We ran BLYP+D3 on HgO (space group P3₂21, No. 154) ((112̄0) biaxial strain, ε = +1.5%) and found that its strain energy is 2.738 meV atom⁻¹ and its mean in-plane stress (negative in compression) is 1.709 GPa. When scheelite-type SrMoO₄ ((100) biaxial strain, ε = +1.5%) is calculated with hybrid DFT (HSE06), the computed E_g is 5.20 eV. When HgSnCl₆ (space group R3̄, No. 148) is calculated with hybrid DFT (HSE06), the computed E_g is 2.53 eV. When Hf₄AuZnN₂ (space group P6̄m2, No. 187) is calculated with MS-PBEl, the E_f is -1.01 eV atom⁻¹. When PbBr₂ (space group Fm3̄m, No. 225) is calculated with hybrid DFT (HSE06), the lowest optical phonon frequency at Γ (imaginary shown as negative) is 41.57 cm-1. When KNaCdO₂ (space group C2/m, No. 12) is calculated with DFT (PBEsol) (remark: doubtful), the average high-frequency dielectric constant is 3.988 and the polarization-averaged long-wavelength refractive index is 1.997. We ran hybrid DFT (HSE06) on Pb₄SSe₂Te (space group P2/m, No. 10) and found that its computed minimum direct energy gap is 0.625 eV. When Nb₃W₄Mo (space group P4/mmm, No. 123) is calculated with DFT (PBEsol) (remark: without LO-TO splitting), the highest optical phonon frequency at Γ is 277 cm-1. When ZnSiN₂ (space group R3̄m, No. 166) ([0001] axis strained uniaxially by +0.8%) is calculated with HSE06@PBE, the computed minimum direct energy gap is 4.260 eV. We ran DFT (r2SCAN) on B20 PtAl ((111) biaxial strain, ε = -0.8%) and found that its computed E_g is 0.00 eV. As measured, unstrained PtAl (P213) has a band gap of 0 eV (a metal, no gap). When ZnCdHgO3 (space group P1) is calculated with ωB97X (remark: doubtful: it includes the strain energy of another functional's geometry), the energy relative to the composition-weighted average of ZnCd₂O₃ and ZnHg₂O₃ in their Cc forms is -6.640 meV atom⁻¹. When ZrNi₆Al (space group P4/mmm, No. 123) (P = 16 GPa) is calculated with HISS, the computed E_g is 0.00 eV. We ran HSE06+BSE on LuC3O6H3 (space group R3m) (remark: doubtful) and found that its lowest direct exciton binding energy is 2.228 eV and its refractive index at λ = 589 nm from the Bethe–Salpeter equation is 1.779. When Ca2CdSO6 (space group R-3) is calculated with r2SCAN+D3(BJ), the harmonic average of the effective mass of holes over crystal directions is 2.499 m0. We ran HISS+SOC on SrSn₄S₅ (space group Immm, No. 71) and found that its atomic volume is 25.1 Å3/atom. We ran DFT (r2SCAN) on LiIBr₂ (space group R3̄m, No. 166) and found that its electron effective mass is 0.37 m0.